DFT results

## scheelite-type calcium molybdate, Co incorporated on the Mo sublattice (Co(Mo)), 1 out of 4
r2SCAN results
lattice constant a: 5.196 Å
lattice constant c: 11.41 Å
mean distance from the doped site to its 4 nearest neighbours: 1.677 Å
change in volume per atom: -0.900 %

## BaSrAl4 (space group F-43m), K incorporated on the Sr sublattice (K(Sr)), 1 out of 4
r2SCAN results
lattice constant a: 8.409 Å
mean distance from the doped site to its 16 nearest neighbours: 3.540 Å
change in volume per atom: 0.517 %

## alpha-VIr (space group Cmmm)
r2SCAN results
lattice constant a: 5.740 Å
lattice constant b: 6.728 Å
lattice constant c: 2.812 Å
density: 14.87 g/cm³
mean distance to the nearest neighbour: 2.484 Å
shortest distance between two atoms: 2.329 Å
observed: a = 5.791, b = 6.756, c = 2.796 Å (diffraction, on the paper's own axes)

## CsLaTe2 (space group R-3m)
HSE06 results
lattice constant a: 4.757 Å
lattice constant c: 26.71 Å
density: 5.016 g/cm³
mean distance to the nearest neighbour: 3.405 Å
shortest distance between two atoms: 3.256 Å